DFT results

| Crystal | Space group | System | Method | Result | expt. |
|---|---|---|---|---|---|
| Ag2HgSiTeS3 | #8 | - | HSE06 + SOC | intrinsic Seebeck coefficient along the direction of highest electrical conductivity at 600 K -230 μV/K; intrinsic Seebeck coefficient along the direction of highest electrical conductivity at 900 K -147 μV/K; thermoelectric power of the undoped crystal along its second-best conducting axis at 600 K -824 μV/K; thermoelectric power of the undoped crystal along its second-best conducting axis at 900 K -574 μV/K; thermoelectric power of the undoped crystal along its least conducting principal axis at 600 K -604 μV/K; thermoelectric power of the undoped crystal along its least conducting principal axis at 900 K -423 μV/K | - |
| RbC2O2 | #12 | - | DFT (r2SCAN) | centroid of the Rb-projected phonon DOS 77 1/cm; centroid of the C-projected phonon DOS 898 1/cm; centroid of the O-projected phonon DOS 445 1/cm | - |
| La2OS2 | #14 | temp. 300 K | DFT (r2SCAN) | lattice thermal conductivity along the a axis within a single 100 nm grain 1.9 W/m·K; grain-interior phonon thermal conductivity parallel to b at 100 nm grain size 2.5 W/m·K; c-axis lattice thermal conductivity of a single 100 nm grain 2.2 W/m·K | - |
| BaMnAlF7 | #15 | - | r2SCAN+U | one-dimensional rms displacement of Ba atoms at 0 K 0.039 angstrom; one-dimensional rms displacement of Mn atoms at 0 K 0.047 angstrom; one-dimensional rms displacement of Al atoms at 0 K 0.046 angstrom; one-dimensional rms displacement of F atoms at 0 K 0.065 angstrom | - |
| WTeSe | #187 | - | r2SCAN+rVV10 and r2SCAN | average ħω_LO 26 meV | - |
| Cs2KMoF6 | Fm-3m | - | hybrid DFT (HSE06) | high-frequency dielectric constant 2.24; refraction index 1.50; birefringence 0.000; sub-gap reflectivity R 0.039; electronic contribution to the polarizability 13.7 Å³ per formula unit | - |
| Na5Nd4Si4O16F | #82 | - | DFT (r2SCAN) | rms displacement of O along c at 298 K 0.102 angstrom; rms thermal displacement of O atoms normal to the c axis at 298 K 0.099 angstrom; rms displacement of F along c at 298 K 0.152 angstrom; rms thermal displacement of F atoms normal to the c axis at 298 K 0.096 angstrom | - |
| orthorhombic lithium copper vanadate | - | - | DFT (r2SCAN) | calculated smallest valence-to-conduction band separation at the same k-point 1.08 eV | optical gap = 2.15 eV (single crystal, along b, ellipsometry on cooling) |